Simulation summary

Bi3O4I in P4/mmm
functional: LDA
remark: without LO-TO splitting
highest-frequency Γ mode without LO–TO splitting: 492 1/cm

Cu₂Al₂SeS₃ in C2
functional: HISS
remark: without LO-TO splitting
highest-frequency Γ mode without LO–TO splitting: 451 1/cm

Sr₄MgSe₅ (strontium magnesium selenide) in R-3m
functional: r²SCAN
remark: without LO-TO splitting
highest-frequency Γ mode without LO–TO splitting: 259 1/cm

CaCdZn₂Se₄ (calcium cadmium zinc selenide) in Pmm2
functional: PET-OMat-S (machine-learned potential)
remark: without LO-TO splitting
highest-frequency Γ mode without LO–TO splitting: 259 1/cm

Mo-Cr-Mn compound Mo₂CrMn₃ in R-3m, (0001) plane strained biaxially by +0.5%
functional: r²SCAN
remark: without LO-TO splitting
highest-frequency Γ mode without LO–TO splitting: 334 1/cm

Ta₄Ge₃Sn in Pm
functional: r²SCAN
remark: without LO-TO splitting
highest-frequency Γ mode without LO–TO splitting: 233 1/cm

YGe3 in Cmcm, +2% uniaxial strain along [010]
functional: r²SCAN
remark: without LO-TO splitting
highest-frequency Γ mode without LO–TO splitting: 246 1/cm

Ir-Al compound Ir₂Al₃ in P-3m1
functional: HSE06
remark: without LO-TO splitting
highest-frequency Γ mode without LO–TO splitting: 373 1/cm

CuAlTe₂ (copper aluminum telluride) in Pm, at p = 0.5 GPa
functional: LDA
remark: without LO-TO splitting
highest-frequency Γ mode without LO–TO splitting: 357 1/cm

CaAu₂InS₄ (calcium gold indium sulfide) in I-42m
functional: HSE06
remark: without LO-TO splitting
highest-frequency Γ mode without LO–TO splitting: 326 1/cm

tetragonal SiS₂, shear strain of +1.12% between the [110] and [001] directions
functional: r²SCAN
remark: without LO-TO splitting
highest-frequency Γ mode without LO–TO splitting: 546 1/cm
measured: unstrained SiS2 (bulk chain structure of edge-sharing tetrahedra, Ibam): highest zone-centre phonon 630 cm⁻¹ (Raman)

NaIn₃P₂Te₂ in P-4m2, at the lattice parameters of NaIn₃P₂Se₂
functional: PET-OMAD-S (machine-learned potential)
remark: without LO-TO splitting
highest-frequency Γ mode without LO–TO splitting: 343 1/cm

W-Mo compound W₂Mo in Cmmm
functional: MACE-MPA-0 (machine-learned potential)
remark: without LO-TO splitting
highest-frequency Γ mode without LO–TO splitting: 238 1/cm

BeCuAgGeS₄ in I-4
functional: CAM-B3LYP+SOC
remark: without LO-TO splitting
highest-frequency Γ mode without LO–TO splitting: 541 1/cm

B₃N₂P in Imm2
functional: PET-MAD-S 1.6 (machine-learned potential)
remark: without LO-TO splitting
highest-frequency Γ mode without LO–TO splitting: 1048 1/cm

Na₂CsNbO₄ (sodium cesium niobium oxide) in I-42m, (001) plane strained biaxially by -2%
functional: r²SCAN
remark: without LO-TO splitting
highest-frequency Γ mode without LO–TO splitting: 816 1/cm

Rh-Pt-Ru-Al compound RhPtRuAl₃ in P4mm
functional: PBEsol
remark: without LO-TO splitting
highest-frequency Γ mode without LO–TO splitting: 400 1/cm

Sr₄GeSn in R-3m
functional: r²SCAN
remark: without LO-TO splitting
highest-frequency Γ mode without LO–TO splitting: 128 1/cm

CaZrGeO5 in C2/c, +0.8% biaxial strain in the (001) plane
functional: PBEsol
remark: without LO-TO splitting
highest-frequency Γ mode without LO–TO splitting: 833 1/cm

Na₂ThAs₂ (sodium thorium arsenide) in P-3m1
functional: PET-OMat-S (machine-learned potential)
remark: without LO-TO splitting
highest-frequency Γ mode without LO–TO splitting: 193 1/cm

LaAuCdSb₂ (lanthanum gold cadmium antimonide) in P3m1
functional: HSE06
remark: without LO-TO splitting
highest-frequency Γ mode without LO–TO splitting: 152 1/cm

Sn₆STe₅ in P-3m1
functional: PBEsol
remark: without LO-TO splitting
highest-frequency Γ mode without LO–TO splitting: 183 1/cm

TaCo2Ga in Fm-3m
functional: r²SCAN
remark: without LO-TO splitting
highest-frequency Γ mode without LO–TO splitting: 234 1/cm

Nb-Pd compound NbPd₂ in Immm
functional: PBEsol
remark: without LO-TO splitting
highest-frequency Γ mode without LO–TO splitting: 200 1/cm

CrB₄ (chromium boride) in Immm, -0.8% axial strain in the [100] direction
functional: HSE06
remark: without LO-TO splitting
highest-frequency Γ mode without LO–TO splitting: 1009 1/cm

In₂AlGaS₄ (indium aluminum gallium sulfide) in I-42m
functional: r²SCAN
remark: without LO-TO splitting
highest-frequency Γ mode without LO–TO splitting: 479 1/cm

Hf-Mo-Fe compound Hf₂MoFe in Fm-3m
functional: LDA
remark: without LO-TO splitting
highest-frequency Γ mode without LO–TO splitting: 191 1/cm

BeCdSe₂ (beryllium cadmium selenide) in Pmc2₁
functional: r²SCAN
remark: without LO-TO splitting
highest-frequency Γ mode without LO–TO splitting: 514 1/cm

NaCs₄NBr₂ in R-3m
functional: MACE-MPA-0 (machine-learned potential)
remark: without LO-TO splitting
highest-frequency Γ mode without LO–TO splitting: 125 1/cm

Nb₄Si₃GeS₄ in I-42m
functional: r²SCAN+D3(BJ)
remark: without LO-TO splitting
highest-frequency Γ mode without LO–TO splitting: 473 1/cm

NiGa₂Se₄ (nickel gallium selenide) in P-42m
functional: PET-OMat-S (machine-learned potential)
remark: without LO-TO splitting
highest-frequency Γ mode without LO–TO splitting: 247 1/cm

Sr₄SnTe₅ (strontium tin telluride) in I4/mmm, -1.5% axial strain in the [001] direction
functional: PBEsol
remark: without LO-TO splitting
highest-frequency Γ mode without LO–TO splitting: 151 1/cm